DFT results

With r²SCAN, we obtain for BaFe2Se3 (space group Pmc21, No. 26) an energy of formation of -1.10 eV per atom.

With r²SCAN, we obtain for Rb3ReO5 (space group P21, No. 4) an energy of formation of -1.94 eV per atom.

Calculations on Ba2AgInP2H2 (space group Pmna, No. 53) with r²SCAN yield a shear modulus of 26 GPa and a Young's modulus of 66 GPa.

Calculations on AuAlSnTe4 (space group C2) with r²SCAN's bands fitted to HSE06's (with spin-orbit coupling) yield a band gap of the bands used, in HSE06 with spin-orbit coupling of 0.65 eV.

Experiment gives Pt3Te4 (R-3m) a volume of 23.21 Å³/atom (diffraction). With r²SCAN+D4, we obtain for mitrofanovite Pt3Te4 (space group R-3m, No. 166) a volume of 23.8 Å³ per atom.

With r²SCAN+rVV10, we obtain for ZnGaSnAs3 (space group Cm, No. 8) a volume of 24.1 Å³ per atom.

Calculations on V6IrSi (321) (space group Pm-3, No. 200) with r²SCAN yield a surface energy of 3.01 J/m².

Calculations on Mn3Co4Ge (space group I4/mmm, No. 139) with phonons alone in PBEsol, with the spins held in order, at 300 K yield a phonon-limited mean free path of electrons at 300 K of 6.9 nm and a phonon-limited resistivity at 300 K of 45.10 μΩ cm.